compound; space group; case; functional; remark; result; experiment
double perovskite LiLa2RuO6; -; under biaxial strain of +1.2% in the (001) plane; GGA-PBEsol; -; "largest local spin magnetic moment μ_spin 1.867 μ_B; median energy of optical transitions 5.859 eV; E_strained − E_unstrained 1.589 meV/atom; direction-averaged in-plane stress σ_ip (positive for tension) 2.041 GPa"; unstrained LiLa2RuO6 (P21/c): ordered moment = 2.2 μB (for Ru, give or take 0.2, by neutron diffraction)
NiIr7; #139; -; HSE; -; V/N 14 Å^3/atom; -
FeMn3Ni3; #1; at the lattice parameters of FeMn3Pd3; GGA-PBEsol; -; "density of states N(E) averaged over approximately E_F ± 0.4 eV 1.257 states/eV per atom; largest local spin magnetic moment μ_spin 3.473 μ_B"; -
Cu3AuMg6; #38; -; r²SCAN; -; density of states N(E) averaged over approximately E_F ± 0.2 eV 0.266 states/eV per atom; -
BaPbHgO2Br2; #8; -; DFT-LDA; -; calculated lowest direct bandgap 2.637 eV; -
Pd2BiTe; #187; -; r²SCAN; -; "density of states N(E) averaged over approximately E_F ± 0.2 eV 0.479 states/eV per atom; average v_F 6.232 10⁵ m/s"; -
zinc antimonate; #12; -; mTASK; -; calculated lowest direct bandgap 2.579 eV; ZnSb2O6 (P42/mnm): band gap = 3.35 eV (powder, UV-vis diffuse reflectance)
beta-UCdO4; -; +2.4% strain along the [001] axis, no transverse cell relaxation; GGA-PBEsol; -; low-frequency dielectric constant 17; -
CdHfN2; #156; -; GGA-PBEsol; -; "harmonic mean of the directional hole effective masses 0.357 m0; shear modulus (VRH average) 63.16 GPa; Hill-averaged Young's modulus 170.0 GPa; elastic constant C11 331.9 GPa; elastic constant C12 113.8 GPa"; -
TiPdNi4; #216; -1.2% strain applied along the [001] axis; GGA-PBEsol; -; calculated electronic band gap 0.0 eV; -
ZnO2; Pa-3; +3% uniaxial strain along [110]; BLYP; -; "reflectance at 589 nm 13.20 %; real refractive index (589 nm) 2.141; optical constant k at λ = 589 nm 0.000; real refractive index (193 nm) 2.155; optical constant k at λ = 193 nm 0.556"; -
Mn2CdGa; #123; -; GGA-PBEsol; -; magnetic moment 1.4 μB per atom; -
Zr3MoCo2Cu2; P4mm; -; r²SCAN; -; "elastic constant C33 184.1 GPa; elastic constant C44 55.94 GPa; ν (Hill average) 0.362; polycrystalline longitudinal sound velocity 5.122 km s⁻¹; transverse wave speed c_T in a polycrystalline solid 2.379 km s⁻¹; θ_D from elastic constants 318.9 K"; -
InGa3P2Sb2; #35; -3% strain applied along the [100] axis; B3PW91; doubtful: the gap is so narrow that the bands may be crossed or inverted; calculated lowest direct bandgap 0.093 eV; -
hafnium diselenide; #29; -; DD-RSH-CAM; -; calculated electronic band gap 1.3 eV; HfSe2 (P-3m1): band gap = 1.1 eV
Nb6FeSn2; #189; -; r²SCAN; -; "density 8.630 g/cc; average nearest-neighbour interatomic distance 2.693 Å; a 7.447 Å; c lattice constant 3.408 Å; mean bond length between the Sn site and its 9 nearest neighbours 2.869 Å"; -
Zn2SbTi3O8; #166; -; PBEsol+DMFT; -; "largest paramagnetic-state d-shell local moment at long times 0.327 μ_B; largest instantaneous d-shell moment m_inst 1.341 μ_B; quasiparticle mass enhancement 1/Z 1.580"; -
MgBeZn4Se6; #156; -; r²SCAN; -; V/N 22 Å^3/atom; -
MoPt2; #71; under biaxial strain of -1% in the (010) plane; MEAM (force field); -; "E_strained − E_unstrained 3.183 meV/atom; direction-averaged in-plane stress σ_ip (positive for tension) -3.467 GPa"; -
CaLaGaPb; #38; -; r2SCAN+SOC; doubtful: it includes the strain energy of another functional's geometry; formation energy -0.7 eV atom⁻¹; -
Fe3Ni; #10; -1% strain applied along the [100] axis; PBEsol+SOC; -; "density of states N(E) averaged over approximately E_F ± 0.2 eV 1.040 states/eV per atom; largest local spin magnetic moment μ_spin 2.430 μ_B; max. abs. orbital moment on a single atom 0.048 μ_B"; -
CsRb3Gd4O8; #166; -; HSE12; -; magnetic moment 1.8 μB per atom; -
hcp cobalt; #194; -; TM; doubtful; average v_F 3.457 10⁵ m/s; -
Nb3C2; #63; -; optPBE-vdW; -; density of states N(E) averaged over approximately E_F ± 0.2 eV 0.403 states/eV per atom; -
VMo2; I4/mmm; -; TPSS; doubtful: it includes the strain energy of another functional's geometry; formation energy -0.1 eV atom⁻¹; -
LaOs2Zn2C; #123; -; HSE; -; density of states N(E) averaged over approximately E_F ± 0.2 eV 0.415 states/eV per atom; -
ordered HgS0.25Te0.75; #215; under biaxial strain of +1.5% in the (001) plane; SevenNet-l3i5+D3(BJ) (machine-learned potential); -; "E_strained − E_unstrained 1.048 meV/atom; direction-averaged in-plane stress σ_ip (positive for tension) 0.340 GPa"; -
C10H2F2O2S2; #15; -; DD-r2SCANH; -; calculated electronic band gap 2.9 eV; -
La2In2O4I3Br; I4mm; -; evGW0@PBEsol; -; calculated electronic band gap 1.7 eV; -
Ag; Im-3m; +2.4% uniaxial strain along [001]; r²SCAN; doubtful; E_strained − E_unstrained -2.860 meV/atom; -
WAg3; Pm-3m; -; SevenNet-0 (machine-learned potential); -; V/N 18 Å^3/atom; -
Nb2Rh; Fmmm; -; PET-OMat-S (machine-learned potential); -; lowest optical-branch frequency at the BZ center (negative for an imaginary mode) 94.93 cm⁻¹; -